Computed values

Q: What does HSE06 give for a (0001)-cut slab of Co3Nb (roughly 14 Å in thickness, outermost Co sites occupied by Ir)?
A: The theoretical band-gap energy is 0.00 eV.

Q: What does HSE06 give for BaSbO2Cl in Cmcm?
A: The theoretical band-gap energy is 3.96 eV.

Q: What does r2SCAN give for the AlNiScN (100) surface in P4/nmm (8.3-Å-thick slab)?
A: The theoretical band-gap energy is 0.00 eV.

Task: estimate the AM05 result for vacancy-ordered double perovskite Rb2SnCl6 in Fm-3m.
Answer: theoretical band-gap energy 2.53 eV
In experiments on it, the optical gap is 4.42 eV (powder, diffuse reflectance).

Q: What does r2SCAN give for the AlPt5 (10-10) surface in P-62m (12.4-Å-thick slab)?
A: The theoretical band-gap energy is 0.00 eV.

Q: What does r2SCAN give for Ga8NiCo3Ba4 in Cm?
A: The theoretical band-gap energy is 0.00 eV.

Q: What does HSE06 give for the Zn3Ta (10-11) surface in P63/mmc (9.4-Å-thick slab)?
A: The theoretical band-gap energy is 0.00 eV.

Task: estimate the PBEsol result for the (010) surface of La2FeCoCGe2 in Cm (10.1 Å film).
Answer: theoretical band-gap energy 0.00 eV

Q: What does r2SCAN+rVV10 give for a free-standing 2D crystal of Sb2STe2 in R-3m (1 layer thick)?
A: The theoretical band-gap energy is 0.93 eV.

Task: estimate the HSE06 result for the (110) surface of Ag2CdSiS2Se2 in Fmm2 (11.3 Å film).
Answer: theoretical band-gap energy 1.81 eV

Q: What does mTASK give for Fe4ScSi2 in P42/mnm?
A: The theoretical band-gap energy is 0.00 eV.

Task: estimate the r2SCAN result for MoGeSi in P4/mmm.
Answer: theoretical band-gap energy 0.00 eV